DFT results

crystal & space group & system & theory & remark & highest-frequency Γ mode without LO–TO splitting [cm^-1] & experiment \\
\hline
Rb2PbO3 & Cmcm & - & DFT-PBE & without LO-TO splitting & 566 & - \\
α-Zr & P63/mmc & -1% uniaxial strain along [11-20] & PET-OMat-S (machine-learned potential) & without LO-TO splitting & 136 & - \\
Cd5Sn & R32 & - & PET-OMat-S (machine-learned potential) & without LO-TO splitting & 99 & - \\
Pd$_{4}$SiGe$_{3}$ & I4mm & - & MACE-MPA-0 (machine-learned potential) & without LO-TO splitting & 285 & - \\
InGa2Al3Sb6 & P31m & - & PET-MAD-S 1.6 (machine-learned potential) & without LO-TO splitting & 314 & - \\
HgZnS2 & P63mc & - & WC & without LO-TO splitting & 340 & - \\
CsCl-type AlRu & - & (111) biaxial strain, ε = -0.5% & DFT-PBE & without LO-TO splitting & 318 & - \\
wurtzite CuCl & P6$_{3}$mc & (0001) biaxial strain, ε = +1% & revPBE & without LO-TO splitting & 223 & unstrained CuCl (F-43m): highest zone-centre phonon 166 cm⁻¹ (4.2 K, inelastic neutron scattering) \\
hcp Co & P63/mmc & +3.6% biaxial strain in the (0001) plane & DFT-PBEsol & without LO-TO splitting & 265 & - \\
GeSi$_{7}$ & Pm & -2.4% uniaxial deformation along [001] & PET-MAD-S 1.6 (machine-learned potential) & without LO-TO splitting & 509 & - \\
hexagonal WSi$_{2}$ & - & - & optB88-vdW & without LO-TO splitting & 401 & WSi2 (I4/mmm): highest zone-centre phonon 450 cm⁻¹ (film, Raman scattering) \\
Sr$_{2}$OSe & R$\bar{3}$m & - & DFT-PBE & without LO-TO splitting & 264 & - \\
AgPdAu$_{2}$ & F$\bar{4}$3m & - & PET-OMat-S (machine-learned potential) & without LO-TO splitting & 153 & - \\
InTe & P$\bar{6}$m2 & - & r2SCAN+rVV10 & without LO-TO splitting & 206 & - \\
GaInPSb & Pmm2 & +2% biaxial strain in the (001) plane & DFT-PBE & without LO-TO splitting & 278 & - \\
TaPb$_{2}$ScO$_{6}$ & Amm2 & (001) biaxial strain, ε$_{∥}$ = +2%, ε$_{⊥}$ = 0 & DFT-PBE & without LO-TO splitting & 676 & unstrained TaPb2ScO6 (Fm-3m): highest zone-centre phonon 823 cm⁻¹ (single crystal, Raman scattering) \\
Ti$_{2}$SnSr$_{3}$O$_{9}$ & P$\bar{3}$m1 & - & rigid-ion Morse (force field) & without LO-TO splitting & 836 & - \\
NiPtFe$_{6}$ & P4/mmm & - & MACE-MPA-0 (machine-learned potential) & without LO-TO splitting & 258 & - \\
Si$_{8}$C$_{7}$Ge & Pm & - & PET-OMAD-S (machine-learned potential) & without LO-TO splitting & 866 & - \\
In$_{2}$SeS & P6$_{3}$mc & - & PET-OMat-S+D3(BJ) (machine-learned potential) & without LO-TO splitting & 269 & - \\
PtHfSe$_{4}$ & P2/m & - & PBE+D3(BJ) & without LO-TO splitting & 223 & - \\
rutile GeO$_{2}$ & - & -1.2% uniaxial deformation along [001] & rigid-ion Morse (force field) & without LO-TO splitting & 978 & unstrained GeO2 (rutile-type, P42/mnm): highest zone-centre phonon 873 cm⁻¹ (300 K, micro-Raman spectroscopy) \\
La$_{2}$Si$_{2}$O$_{7}$ & P2$_{1}$/m & (001) biaxial strain, ε = +1% & DFT (r2SCAN) & without LO-TO splitting & 1016 & - \\
CsCl-type MgPd & Pm-3m & +3% uniaxial strain along [001], other dimensions held & PET-MAD-S 1.6 (machine-learned potential) & without LO-TO splitting & 229 & - \\
GeSiO4 & Pmn21 & +3% shear strain between [001] and [100] & DFT-PBEsol & without LO-TO splitting & 896 & - \\
TiTaCN & P4/mmm & - & WC & without LO-TO splitting & 627 & - \\
GaSb-I & - & - & vdW-DF2 & without LO-TO splitting & 182 & highest zone-centre phonon 225.6 cm⁻¹ (zinc blende, Raman scattering) \\
NbGaPb$_{2}$O$_{6}$ & P4/mmm & - & DFT-PBEsol & without LO-TO splitting & 715 & - \\
BiTeCl & P6$_{3}$mc & (0001) biaxial strain, ε = +0.8% & PBE+D3(BJ) & without LO-TO splitting & 191 & - \\
TaHfC$_{2}$ & P4/mmm & - & DFT-PBE & without LO-TO splitting & 628 & - \\
HfSnGe$_{2}$ & P$\bar{4}$m2 & - & PET-OMat-S (machine-learned potential) & without LO-TO splitting & 209 & - \\
SnSi$_{4}$Ge$_{5}$ & I$\bar{4}$m2 & - & GFN1-xTB (tight binding) & without LO-TO splitting & 345 & - \\